Computed values

Within HSE, pyrochlore Zr2Bi2O7 is found to have a calculated band gap of 4.03 eV. Experiment gives Zr2Bi2O7 (defect fluorite, Fm-3m) a band gap of 2.27 eV (powder, UV-Vis-NIR diffuse reflectance).
Within HSE, AlLa12Ge8Si3 in Amm2, no. 38 is found to have a calculated band gap of 0.00 eV.
Within DD-r2SCANH with spin-orbit coupling, Zr16Hf4O37S in P1, no. 1 is found to have a calculated band gap of 2.15 eV.
Be7C2N2 in Fd-3m, no. 227 was studied in HSE, where its calculated band gap equals 2.30 eV.
Within HSE, spinel Ti3MgLi2O8 is found to have a calculated band gap of 4.63 eV.
SnBeMg15Si15As24P8 in P1, no. 1 was studied in r2SCANh, where its calculated band gap equals 1.97 eV.
Ti3O4 in P1, no. 1 was studied in r2SCAN+U, where its calculated band gap equals 0.58 eV.
Ga2CdCaBaGeO8 in Pc, no. 7 (start: r²SCAN) was studied in GW (G₀W₀@r2SCAN), where its calculated band gap equals 4.96 eV.
WBeN2 in P63mc, no. 186 was studied in HSE, where its calculated band gap equals 1.88 eV.
Within r2SCANh, LaBa4SbSe4 in I4/m, no. 87 is found to have a calculated band gap of 1.51 eV.
Be7Hg32PbSe40 in P-4, no. 81 (spin polarisation off) was studied in r2SCAN+rVV10, where its calculated band gap equals 0.23 eV.
Al8InZn6Sb9Te6 in C2, no. 5 was studied in r2SCAN+rVV10, where its calculated band gap equals 1.69 eV.
Within r²SCAN, Mo2GeN in P-6m2 is found to have a calculated band gap of 0.00 eV.
ZnHfSi in I4/mmm, no. 139 was studied in r²SCAN, where its calculated band gap equals 0.00 eV.
SbOCl in Pnma, no. 62 was studied in r2SCAN+D4, where its calculated band gap equals 3.41 eV.
Within HSE, Ba2CdTe3 in Pnma is found to have a calculated band gap of 2.16 eV.
Co8Ca3Na2Ge8 in I4/mmm, no. 139 was studied in HSE, where its calculated band gap equals 0.00 eV.
Within HSE, RbCu2TaSe4 in I-4m2 is found to have a calculated band gap of 2.73 eV.
Bi2O3 in P-43n, no. 218 was studied in HSE, where its calculated band gap equals 1.75 eV. Measurements on Bi2O3 (β) find a band gap of 2.75 eV (powder, particles about 150 nm).
Within HSE, ZnThAsN in P4/nmm, no. 129 is found to have a calculated band gap of 1.05 eV.
Within HSE, Sn2GeO6 in P42/mnm, no. 136 is found to have a calculated band gap of 2.94 eV.
SrHgTe2 in P3m1 was studied in r2SCAN+rVV10, where its calculated band gap equals 0.23 eV.
HfSiSe in I4/mmm was studied in r2SCAN+rVV10, where its calculated band gap equals 0.00 eV.
Within HSE, Mg3WO6 in Ia-3 is found to have a calculated band gap of 4.94 eV.